DFT results

compound & space group & system & theory & remark & calculated bandgap [eV] & lab value \\
\hline
TlAgZrTe3 & Cmc2_1, orthorhombic & - & hybrid DFT (HSE06) & - & 0.87 & - \\
Tl4V2O7 & P-3m1 & - & G0W0 with spin-orbit coupling & - & 3.89 & - \\
HgF & I4/mmm, tetragonal & - & hybrid DFT (HSE06) & - & 2.16 & - \\
Mg(SCN)2 & C2/m, monoclinic & - & hybrid DFT (HSE06) & - & 5.10 & - \\
CsAsO2 & I-4, tetragonal & - & DFT (r2SCAN) & - & 3.89 & - \\
KSn3SbTe5 & R3m, rhombohedral & - & hybrid DFT (HSE06) & - & 0.34 & - \\
Mg2Pt2Al5B & P4/mbm, tetragonal & - & DFT (r2SCAN) & - & 0.00 & - \\
Sr2AlSbO6 & Fm-3m, cubic & - & DFT (r2SCAN) & - & 3.14 & - \\
ReSeS & F-43m, cubic & start: r²SCAN & GW (G₀W₀@r2SCAN) & - & 1.14 & ReSeS (alloy, P-1): optical gap = 1.39 eV (exciton peak in optical absorption) \\
TmCuGaO4 & R3m, rhombohedral & - & DFT (r2SCAN) & 4f levels left out & 0.00 & - \\
KMgBi & P4/nmm & - & hybrid DFT (HSE06) & - & 0.00 & band gap = 0.02 eV (single crystal, 5.2 K, scanning tunnelling spectroscopy) \\
TlAu(SO4)2 & C2/m, monoclinic & - & r2SCAN+rVV10 & - & 1.36 & - \\